Calculated properties

1. AlCaRbF₆ (Imma): r²SCAN volume per atom 14.9 Å^3/atom
2. EuCN2 (Pnnm): r2SCAN+U, with Eu²⁺ and U = 5 eV position of the lowest unoccupied 4f level (r2SCAN+U) 12.0 eV, r2SCAN+U energy of the highest occupied 4f state 1.6 eV
3. Lu3C2Cl (P-3m1): r²SCAN volume per atom 17.1 Å^3/atom
4. Be₁₃C₅N₂ (I-4m2): GGA-PBE volume per atom 6.8 Å^3/atom
5. CrK₂Te₂ (C2/m), double counting: following, kelvin: 600: PBEsol+DMFT at 600 K magnetic-ion contribution to the states at the poorer edge of the DMFT gap (0 if there is no gap or a wide band sets it) 0.0 %
6. V₂TaC₂ (P6₃/mmc), spin-restricted: r²SCAN volume per atom 11.1 Å^3/atom
7. PtGeS (Pca2₁): HSE06 calculated Eg^dir 1.96 eV
8. Ni₄LuGeB (F-43m): r²SCAN volumetric mass density 8.33 g/cm3, energy of cohesion 4.68 eV atom⁻¹, electronic density of states at the Fermi level N(EF) 0.701 per eV per atom
9. Cs₃Fe₄P₄O₁₆ (P1): r²SCAN volume per atom 17.3 Å^3/atom
10. paratellurite (tellurium dioxide): r2SCAN+rVV10 volume per atom 14.6 Å^3/atom; vs measured: volume 14.70 Å³/atom (diffraction)
11. Be₆O₉B₂ (C2/c): r²SCAN B0 179 GPa
12. IrTe₂Cl (Pca2₁), start: r²SCAN: GW (G0W0@r2SCAN) calculated Eg 1.87 eV
13. CrPt₃O₈ (P2/m): r²SCAN ΔEf -1.01 eV atom⁻¹
14. SnY₂Tl₂S₅ (R3m): LAK calculated smallest vertical gap minus band gap with the Lebeda–Aschebrock–Kümmel (LAK) functional 0.70 eV
15. MoNb₃ (Cmmm): r²SCAN magnetization M 0.00 μB per atom
16. Fe₂CsTeSe₂ (Cmcm): HSE06 calculated Eg 1.73 eV
17. NaCs₂P₇ (Cm): r²SCAN magnetization M 0.00 μB per atom
18. walstromite (Ca₂BaSi₃O₉): r²SCAN magnetization M 0.00 μB per atom
19. GaKSi₂O₆ (C2): r²SCAN volume per atom 15.4 Å^3/atom
20. SmTl₅Te₄ (P-1): HSE06 (remark: 4f levels left out) calculated Eg^dir 1.03 eV
21. CdZnO₄H₄ (P2₁): r2SCAN+D4 volumetric mass density 4.58 g/cm3, signed distance to the hull of all other phases (positive above) 33 meV/atom
22. Ca₂BN₂I (C2/m): r²SCAN magnetization M 0.00 μB per atom
23. Tc₂Nb₂Ba₃O₁₂ (Amm2): r²SCAN magnetization M 0.00 μB per atom
24. tetragonal AgCsCl₂: HSE06 volume per atom 32.7 Å^3/atom; vs measured: AgCsCl2 (Cmcm): volume 29.84 Å³/atom (diffraction)
25. V₂CaNaSe₄ (P2/m): r2SCAN+rVV10 volumetric mass density 4.73 g/cm3, signed distance to the hull of all other phases (positive above) 33 meV/atom, energy of cohesion 4.39 eV atom⁻¹, electronic density of states at the Fermi level N(EF) 0.31 per eV per atom
26. (H3O)AsO3 (P21): r²SCAN magnetization M 0.00 μB per atom
27. ZnTiS2Cl2 (P-3m1): HSEsol volume per atom 21.1 Å^3/atom
28. PbSnMo2S6 (Pc): r²SCAN calculated Eg 0.27 eV
29. D019 PtCo₃: GGA-PBEsol volume per atom 11.7 Å^3/atom
30. AlBaSiH (P3m1): r2SCANh ΔEf -0.56 eV atom⁻¹
31. IrRhMnGe (P4/nmm): r²SCAN volume per atom 13.9 Å^3/atom
32. Al₅Co₃Gd₄ (R-3m): r²SCAN ΔEf -0.35 eV atom⁻¹